Compound & Space group & Case & Method & Remark & Result & expt. \\
\hline
MgGeN2 (magnesium germanium nitride) & #156 & - & DFT-PBE & - & volume per atom 12.3 Å^3/atom & - \\
S2MoO9 & #123 & - & PET-MAD-S 1.6 (machine-learned potential) & without LO-TO splitting & highest-frequency Γ mode without LO–TO splitting 839 cm-1 & - \\
ordered Ta0.5Nb0.5N & #25 & - & PET-MAD-S 1.6 (machine-learned potential) & - & energy difference ΔE with respect to the P-6m2 arrangement having 25% dissimilar-atom pairs -1.536 meV/atom & - \\
BaSrZr2O6 & #123 & - & PET-OMat-S (machine-learned potential) & - & volume per atom 14.9 Å^3/atom & - \\
MnPb & P213 & - & DFT-PBE & not the ground state & average DOS within approximately ±0.2 eV of the Fermi level 0.952 states/eV per atom; spin polarization near the Fermi level -45.31 %; largest atomic spin magnetic moment 3.648 μB & - \\
CaCNP & R3m & - & DFT-PBEsol & - & mass per unit volume 2.084 g/cm3; average nearest-neighbor distance ⟨dNN⟩ 1.657 Å; cell length a 4.048 Å; c lattice constant 16.35 Å; mean first-shell distance ⟨R⟩ for the P site 1.645 Å & - \\
Ga3AlP3Sb & Amm2 & - & DFT-PBE & - & cell length a 4.019 Å; lattice parameter b 8.055 Å; c lattice constant 11.40 Å; mass per unit volume 4.056 g/cm3; average nearest-neighbor distance ⟨dNN⟩ 2.422 Å & - \\
HfTiS2Se2 & #5 & - & PW91 & doubtful: it includes the strain energy of another functional's geometry & formation enthalpy -1.07 eV atom⁻¹ & - \\
NaBiO3 (sodium metabismuthate) & #161 & initialized in the R3c phase & GW (G0W0 from PBEsol) & - & theoretical band gap 1.24 eV & NaBiO3 (R-3): band gap = 2.6 eV \\
Fe7Ni & #65 & - & PET-OMat-S (machine-learned potential) & - & lowest optical phonon frequency at Γ (imaginary shown as negative) 36.88 cm-1 & - \\
VSiC2 & R3m & - & DFT-PBE & - & mass per unit volume 3.866 g/cm3; average nearest-neighbor distance ⟨dNN⟩ 1.914 Å; cell length a 3.106 Å; c lattice constant 15.89 Å; mean V-site bond distance (CN = 4) 1.966 Å & - \\
NiCu & #187 & - & DFT-PBE & - & volume per atom 11.4 Å^3/atom & - \\